With HSE12s, we obtain for the (110) surface of Ni3Fe [P4/mmm] (5.2 Å film) a calculated band gap of 0.0 eV.

With LDA, we obtain for AsBr6CdTl (11-20) [P312, #149] (6.9 Å film) a calculated band gap of 2.8 eV.

With r2SCAN, we obtain for Ag4Cu3 (101) [I4/mmm, #139] (8.4 Å film) a calculated band gap of 0.0 eV.

With DSH, we obtain for O3Sr [Aea2, #41] a calculated band gap of 7.0 eV.

Calculations on a freestanding sheet of AsSe3Sn [P63mc, #186] (3 layers) with HSE06+D3(BJ) yield a calculated band gap of 0.0 eV.

With HSE06, we obtain for O2SrZn (10-10) [P3121, #152] (6.5 Å film) a calculated band gap of 3.3 eV. Experimentally, O2SrZn (Pnma) has a band gap of 3.95 eV (nanostructure, optical absorption edge).

Calculations on CdGeK2S2Se2 [C2, #5] with PBEsol+D3(BJ) yield a calculated band gap of 2.3 eV.

With HISS, we obtain for GeInS3 [P-31m, #162] a calculated band gap of 2.5 eV.